formula, symmetry, system, theory, result, observed
AlTiTaO6, P2, -, r2SCAN, formation energy -3.23 eV/atom, -
Ti₆BiSb, "R3̄, #148", -, PBE, bulk modulus 110 GPa, -
MnCo₂, "I4/mmm, #139", -, r2SCAN, largest atomic moment 3.42 μB; magnetisation 2.35 T; size of the spin polarisation at Fermi level 23 %; lead of parallel spins over the best other order 263 meV per magnetic atom, -
Cs₂NaVTe₄, "C2, #5", -, HSE06, calculated band gap 1.46 eV, -
MnSnO₄, "I4₁md, #109", -, r2SCAN+U, density 6.15 g/cm³; energy above competing phases 59 meV/atom, -
eta-carbide Mo₆Co₆C, -, -, r2SCAN, density 9.69 g/cm³; energy above competing phases 33 meV/atom; cohesive energy 5.36 eV/atom; states at Fermi level 0.70 per eV per atom, -
SrMg₂As₂, "I4/mmm, #139", -, PBE, density 3.84 g/cm³; energy above competing phases 117 meV/atom; cohesive energy 2.96 eV/atom, -
Mg₂MnMoO₆, "R3, #146", -, r2SCAN+U+rVV10, largest atomic moment 4.09 μB; magnetisation 0.00 T; lead of parallel spins over the best other order -6 meV per magnetic atom, -
AgHgSBr, "P2/m, #10", -, r2SCAN, volume 26.4 Å³/atom, AgHgSBr (Pmma): volume 26.49 Å³/atom (diffraction)
Ba₃InS₄Cl, "I4/mcm, #140", -, PBE, volume 28.8 Å³/atom, "volume 27.93 Å³/atom (296 K, diffraction)"
Fe₂Pd₃Pt₃, "Pmmm, #47", -, PBE, largest atomic moment 3.33 μB; magnetisation 0.00 T; size of the spin polarisation at Fermi level 0.0 %; lead of parallel spins over the best other order -31 meV per magnetic atom, -
KTeF₇, "Cmcm, #63", -, r2SCAN, net magnetic moment 0.00 μB/atom, -
ordered Hg₀.₈Cd₀.₂O, "Ama2, #40", -, r2SCAN+rVV10, density 10.62 g/cm³; energy above competing phases 19 meV/atom; cohesive energy 2.46 eV/atom, -
Mn₃Br₅, "Pm, #6", -, r2SCAN+U, volume 28.0 Å³/atom, -
beryllium silicon nitride (BeSiN₂), "Pmc2₁, #26", -, HSE06, net magnetic moment 0.00 μB/atom, -
vanadium(III) orthophosphate (VPO₄), "I4̄, #82", -, PBE, volume 17.5 Å³/atom, VPO4 (Cmcm): volume 10.65 Å³/atom (diffraction)
CsCl-type LuMg, -, -, r2SCAN, density 6.44 g/cm³; energy above competing phases -6 meV/atom; cohesive energy 3.07 eV/atom; states at Fermi level 1.00 per eV per atom, -
barium aluminum pentafluoride (BaAlF₅), "P2₁2₁2₁, #19", -, r2SCAN, volume 13.9 Å³/atom, volume 13.55 Å³/atom (diffraction)
SrHgTe₂, "R3m, #160", -, r2SCAN+rVV10, density 6.09 g/cm³; cohesive energy 2.87 eV/atom, -
PdPtS₂, "Pmmm, #47", -, HSEsol, calculated band gap 1.01 eV, -
Ti4NbS5, P-6m2, -, r2SCAN, shear modulus 110 GPa; Young's modulus 268 GPa, -
CsCrTe2, P63/mmc, -, r2SCAN, largest atomic moment 3.30 μB; magnetisation 0.00 T; lead of parallel spins over the best other order -1 meV per magnetic atom, -
CsCuO, Cmcm, -, HSE06, calculated band gap 2.20 eV, -
FeCo2Zn, Fm-3m, -, r2SCAN, bulk modulus 180 GPa, -
Li₂MnCrO₄, "C2/m, #12", start: r²SCAN, DFT (r2SCAN), band gap of the r2SCAN run from which G0W0 starts 0.92 eV, -
Ni₉Zn₇B₄, "Cm, #8", -, r2SCAN, net magnetic moment 0.00 μB/atom, -
sulfur monobromide (S₂Br₂), "Aea2, #41", -, rev-vdW-DF2, formation energy 0.01 eV/atom, -
KBaAl₂Si₂, "P3̄m1, #164", -, r2SCAN, density 2.83 g/cm³; energy above competing phases 31 meV/atom; cohesive energy 3.51 eV/atom; states at Fermi level 0.29 per eV per atom, -
Zr₃Cu₄Si₆, "I4/mmm, #139", -, PBE, formation energy -0.53 eV/atom, -
Na₂TlFe₃O₆, "P1, #1", -, "a learned potential, which relaxed it where DFT didn't", "volume, as a learned potential alone relaxes it 15.88 Å³ per atom; formation energy, as a learned potential alone relaxes it -1.582 eV per atom; energy above rivals, as a learned potential alone relaxes it 83 meV per atom", -
Cu₂CoO₃, "Pmmn, #59", -, r2SCAN+U+rVV10, density 6.51 g/cm³; energy above competing phases 36 meV/atom, -
LiNbB3H, Imma, no spin, r2SCAN, calculated band gap 0.00 eV, -